{"formula": "Al6 As1 N1 Sb4", "sg": "C2, No. 5", "xc": "DFT-r2SCAN", "cell parameter a [Å]": 5.783, "unit cell dimension b [Å]": 17.16, "c-axis lattice parameter [Å]": 5.793}
{"formula": "Hf3Ti2S4Se6", "sg": "Cm", "xc": "r2SCAN+D3(BJ)", "cell parameter a [Å]": 22.40, "unit cell dimension b [Å]": 3.623, "c-axis lattice parameter [Å]": 8.670, "calculated density [g/cm³]": 5.981, "avg. NN distance r_NN [Å]": 2.529, "conventional unit-cell parameter β [deg]": 103.3}
{"formula": "Al1 Ga2 Ge5 Ti4", "sg": "C2, No. 5", "xc": "DFT-r2SCAN", "cell parameter a [Å]": 5.235, "unit cell dimension b [Å]": 5.235, "c-axis lattice parameter [Å]": 14.18}
{"formula": "4H-ZnS", "sg": "P63mc", "case": "Sn substituting for Zn (site 1 of 2), 25% Sn", "xc": "DFT-HSE06", "cell parameter a [Å]": 3.863, "c-axis lattice parameter [Å]": 14.04, "mean distance between the dopant and its 4 nearest neighbours [Å]": 2.804, "relative change in mean atomic volume [%]": 13.58}
{"formula": "Ag1 Cs2 Nb1 Se4", "sg": "Fddd, No. 70", "case": "Ti incorporated on the Nb sublattice (Ti_Nb), 1 in 4", "xc": "DFT-r2SCAN", "cell parameter a [Å]": 6.146, "unit cell dimension b [Å]": 14.63, "c-axis lattice parameter [Å]": 25.70, "mean distance between the dopant and its 4 nearest neighbours [Å]": 2.396, "relative change in mean atomic volume [%]": -0.173}
{"formula": "Al1 As1 Ga5 P5", "sg": "P1, No. 1", "case": "Si incorporated on the P sublattice (Si_P) (site 5 of 5), 1 in 10", "xc": "DFT-r2SCAN", "cell parameter a [Å]": 3.860, "unit cell dimension b [Å]": 6.858, "c-axis lattice parameter [Å]": 10.30, "mean distance between the dopant and its 4 nearest neighbours [Å]": 2.372, "relative change in mean atomic volume [%]": 0.745}
{"formula": "Pt2 Si3 V1", "sg": "P4̄m2, No. 115", "xc": "DFT-r2SCAN", "cell parameter a [Å]": 4.098, "c-axis lattice parameter [Å]": 5.733, "calculated density [g/cm³]": 9.061, "avg. NN distance r_NN [Å]": 2.497, "average nearest-neighbor distance around Pt (CN = 8) [Å]": 2.501}
{"formula": "kesterite-type CZTSe", "case": "Ge incorporated on the Cu sublattice (Ge_Cu) (site 1 of 2), 1 in 8", "xc": "DFT-r2SCAN", "cell parameter a [Å]": 5.770, "c-axis lattice parameter [Å]": 11.51, "mean distance between the dopant and its 4 nearest neighbours [Å]": 2.698, "relative change in mean atomic volume [%]": 3.622}
{"formula": "MoSi2-type Au₂Al", "case": "Sb incorporated on the Al sublattice (Sb_Al), 1 in 9", "xc": "DFT-PBEsol", "cell parameter a [Å]": 3.409, "c-axis lattice parameter [Å]": 8.579, "mean distance between the dopant and its 14 nearest neighbours [Å]": 3.034, "relative change in mean atomic volume [%]": 3.009}
{"formula": "Al1 Co1 Ti2", "sg": "Cm, No. 8", "case": "Ta incorporated on the Ti sublattice (Ta_Ti) (3-fold site), 1 in 18", "xc": "DFT-PBEsol", "cell parameter a [Å]": 4.949, "unit cell dimension b [Å]": 2.846, "c-axis lattice parameter [Å]": 8.472, "mean distance between the dopant and its 3 nearest neighbours [Å]": 2.523, "relative change in mean atomic volume [%]": 0.492}
{"formula": "Nb2 Pd1 Se6", "sg": "C2/m, No. 12", "xc": "r2SCAN+D3(BJ)", "cell parameter a [Å]": 12.52, "unit cell dimension b [Å]": 3.382, "c-axis lattice parameter [Å]": 10.45}
{"formula": "Cu3Au-type PtNi₃", "case": "Pd incorporated on the Ni sublattice (Pd_Ni), 1 in 24", "xc": "DFT-r2SCAN", "cell parameter a [Å]": 3.638, "mean distance between the dopant and its 12 nearest neighbours [Å]": 2.618, "relative change in mean atomic volume [%]": 1.244}
{"formula": "Cd3Zn2Se5", "sg": "Cm", "xc": "DFT-HSE06", "cell parameter a [Å]": 13.95, "unit cell dimension b [Å]": 4.202, "c-axis lattice parameter [Å]": 10.35, "calculated density [g/cm³]": 5.406, "avg. NN distance r_NN [Å]": 2.545, "conventional unit-cell parameter β [deg]": 119.1}
{"formula": "Ge2 Pd1 Sr1 Zn1", "sg": "I4̄m2, No. 119", "case": "In incorporated on the Pd sublattice (In_Pd), 1 in 5", "xc": "DFT-r2SCAN", "cell parameter a [Å]": 4.332, "c-axis lattice parameter [Å]": 10.80, "mean distance between the dopant and its 4 nearest neighbours [Å]": 2.713, "relative change in mean atomic volume [%]": 2.549}
{"formula": "Si9 Sn7", "sg": "Pmm2, No. 25", "case": "In incorporated on the Sn sublattice (In_Sn) (site 6 of 7), 1 in 14", "xc": "DFT-r2SCAN", "cell parameter a [Å]": 4.140, "unit cell dimension b [Å]": 4.198, "c-axis lattice parameter [Å]": 24.05, "mean distance between the dopant and its 4 nearest neighbours [Å]": 2.683, "relative change in mean atomic volume [%]": -0.011}
{"formula": "Ca1 Hg1 O2", "sg": "P6₃/mmc, No. 194", "xc": "DFT-r2SCAN", "cell parameter a [Å]": 3.575, "c-axis lattice parameter [Å]": 12.47, "calculated density [g/cm³]": 6.564, "avg. NN distance r_NN [Å]": 2.065, "shortest nearest-neighbor distance [Å]": 1.966}
{"formula": "Ge1 O8 Ti1 Zr2", "sg": "Cmmm, No. 65", "case": "S incorporated on the O sublattice (S_O) (next to 1 Ge and 2 Zr), 1 in 32", "xc": "DFT-HSE06", "cell parameter a [Å]": 6.649, "unit cell dimension b [Å]": 6.667, "c-axis lattice parameter [Å]": 6.237, "mean distance between the dopant and its 3 nearest neighbours [Å]": 2.319, "relative change in mean atomic volume [%]": 2.242}
{"formula": "post-perovskite MgGeO3", "sg": "Cmcm", "case": "Se substituting for Ge, 1 in 6", "xc": "DFT-r2SCAN", "cell parameter a [Å]": 2.858, "unit cell dimension b [Å]": 9.444, "c-axis lattice parameter [Å]": 7.004, "mean distance between the dopant and its 6 nearest neighbours [Å]": 2.051, "relative change in mean atomic volume [%]": 3.925}
{"formula": "Au1 Cu1 Ni2 Sn4", "sg": "P3̄m1, No. 164", "xc": "DFT-r2SCAN", "cell parameter a [Å]": 4.068, "c-axis lattice parameter [Å]": 10.39, "calculated density [g/cm³]": 9.512, "avg. NN distance r_NN [Å]": 2.583, "shortest nearest-neighbor distance [Å]": 2.507}
{"formula": "Ca5 Sr3", "sg": "R3̄m, No. 166", "xc": "DFT-r2SCAN", "cell parameter a [Å]": 4.073, "c-axis lattice parameter [Å]": 79.92, "calculated density [g/cm³]": 2.010, "avg. NN distance r_NN [Å]": 3.998, "shortest nearest-neighbor distance [Å]": 3.952}
{"formula": "F6 In1 Ni1", "sg": "R3̄, No. 148", "xc": "DFT-r2SCAN", "cell parameter a [Å]": 5.076, "c-axis lattice parameter [Å]": 13.74, "calculated density [g/cm³]": 4.673, "avg. NN distance r_NN [Å]": 1.919, "shortest nearest-neighbor distance [Å]": 1.896}
{"formula": "Ag4 Mg6 Y1", "sg": "P6̄m2, No. 187", "case": "Au incorporated on the Mg sublattice (Au_Mg) (4-fold site), 1 in 18", "xc": "DFT-r2SCAN", "cell parameter a [Å]": 8.547, "c-axis lattice parameter [Å]": 3.657, "mean distance between the dopant and its 4 nearest neighbours [Å]": 2.815, "relative change in mean atomic volume [%]": -0.964}
{"formula": "YbCu2", "sg": "P63/mmc", "xc": "DFT-r2SCAN", "remark": "doubtful", "cell parameter a [Å]": 5.174}
{"formula": "Sb2 Sn1 Te4", "sg": "R3̄m, No. 166", "xc": "r2SCAN+rVV10", "cell parameter a [Å]": 4.334, "c-axis lattice parameter [Å]": 42.02, "measured": "a = 4.296, c = 41.542 Å (powder X-ray diffraction at room temperature)"}
{"formula": "sodium yttrium pyrophosphate (NaYP₂O₇)", "sg": "P2₁, No. 4", "case": "Ca incorporated on the Na sublattice (Ca_Na), 1 in 4", "xc": "DFT-PBEsol", "cell parameter a [Å]": 7.101, "unit cell dimension b [Å]": 5.367, "c-axis lattice parameter [Å]": 8.732, "mean distance between the dopant and its 6 nearest neighbours [Å]": 2.441, "relative change in mean atomic volume [%]": 0.647}
{"formula": "Ni3InSnSe2", "sg": "R-3m", "case": "P substituting for Se, 1 in 8", "xc": "DFT-r2SCAN", "cell parameter a [Å]": 5.407, "c-axis lattice parameter [Å]": 14.00, "mean distance between the dopant and its 3 nearest neighbours [Å]": 2.158, "relative change in mean atomic volume [%]": -1.218}
{"formula": "Au1 Co2 Cu3 Sn6", "sg": "P312, No. 149", "case": "Ni incorporated on the Co sublattice (Ni_Co) (next to 2 Cu and 6 Sn), 1 in 6", "xc": "DFT-PBEsol", "cell parameter a [Å]": 7.046, "c-axis lattice parameter [Å]": 5.107, "mean distance between the dopant and its 8 nearest neighbours [Å]": 2.577, "relative change in mean atomic volume [%]": 0.183}
{"formula": "Bi1 Hg1 P1 Sr2", "sg": "P2₁/m, No. 11", "xc": "DFT-r2SCAN", "cell parameter a [Å]": 7.965, "unit cell dimension b [Å]": 4.592, "c-axis lattice parameter [Å]": 9.414}
{"formula": "Au7 Pd3", "sg": "C2/m, No. 12", "case": "Pt incorporated on the Au sublattice (Pt_Au) (site 3 of 4), 2.86% Pt", "xc": "DFT-r2SCAN", "cell parameter a [Å]": 14.56, "unit cell dimension b [Å]": 4.092, "c-axis lattice parameter [Å]": 5.709, "mean distance between the dopant and its 12 nearest neighbours [Å]": 2.845, "relative change in mean atomic volume [%]": -0.255}
{"formula": "S2 Se6 Sn3 Ti1", "sg": "P3m1, No. 156", "case": "Sc incorporated on the Ti sublattice (Sc_Ti), 1 in 4", "xc": "r2SCAN+D3(BJ)", "cell parameter a [Å]": 3.739, "c-axis lattice parameter [Å]": 24.25, "mean distance between the dopant and its 6 nearest neighbours [Å]": 2.679, "relative change in mean atomic volume [%]": 0.175}
{"formula": "Ca2 Sr1 Te3", "sg": "P3̄m1, No. 164", "case": "Sb incorporated on the Te sublattice (Sb_Te) (next to 3 Ca and 3 Sr), 1 in 12", "xc": "DFT-r2SCAN", "cell parameter a [Å]": 4.572, "c-axis lattice parameter [Å]": 11.34, "mean distance between the dopant and its 6 nearest neighbours [Å]": 3.275, "relative change in mean atomic volume [%]": 0.175}
{"formula": "beta-zinc molybdate", "case": "Ag incorporated on the Zn sublattice (Ag_Zn), 1 in 4", "xc": "DFT-r2SCAN", "cell parameter a [Å]": 4.738, "unit cell dimension b [Å]": 5.866, "c-axis lattice parameter [Å]": 4.882, "mean distance between the dopant and its 6 nearest neighbours [Å]": 2.218, "relative change in mean atomic volume [%]": 3.749}